Compound, Symmetry, experiment, Method, Cell volume per atom [Å^3/atom]
RbNa3Cu2P2, "Pm, #6", -, DFT-r2SCAN, 22
HgGa2Br6, "C2/c, #15", -, r²SCAN+rVV10, 33
ErMoO4Cl, C2/m, -, DFT-r2SCAN, 17
CaAg4Br8, "R-3m, #166", -, r²SCAN+rVV10, 28
Y5Ir4In, "P4/mmm, #123", -, DFT-r2SCAN, 21
Ca28Ga11, "Imm2, #44", -, DFT-r2SCAN, 31
C18H30Ag6N4O18S2, P-1, -, r²SCAN+rVV10, 10
τ-zirconium monohydrogen phosphate, -, -, DFT-r2SCAN, 13
LiAg2NpCl8, P2/m, -, r²SCAN+rVV10, 24
C8H7FO2, "P21/c, #14", -, r²SCAN+rVV10, 9
Sr2Rh2Sn, "C2/c, #15", -, DFT-r2SCAN, 25
C20H14O4, P-1, -, r²SCAN+rVV10, 9
YFe5Al7, Imm2, -, DFT-r2SCAN, 15
ZrAl, "P4/mmm, #123", -, DFT-r2SCAN, 19
BaV2Cl6, "P-31m, #162", -, r²SCAN+U+rVV10, 27
Y4NCl6, "Pbam, #55", -, r²SCAN+rVV10, 26
Mn(NH3)2Br2, "C2/m, #12", -, r²SCAN+U+rVV10, 13
K2NiZr2F12·6H2O, "P21/c, #14", "volume 11.11 Å³/atom (296 K, diffraction)", r²SCAN+U, 11
Li3Pt2P, "I41/amd, #141", -, DFT-r2SCAN, 13
Li4ScUO6, "C2, #5", -, r²SCAN+U, 11
SrCe2PuAs4, "P2/m, #10", -, r²SCAN+rVV10, 28
CuTaNbTe4, "Pm, #6", -, DFT-r2SCAN, 25
C30H40N2O2S4, "P-1, #2", -, r²SCAN+rVV10, 9
Sr3CaBi2O9, P-1, -, DFT-r2SCAN, 15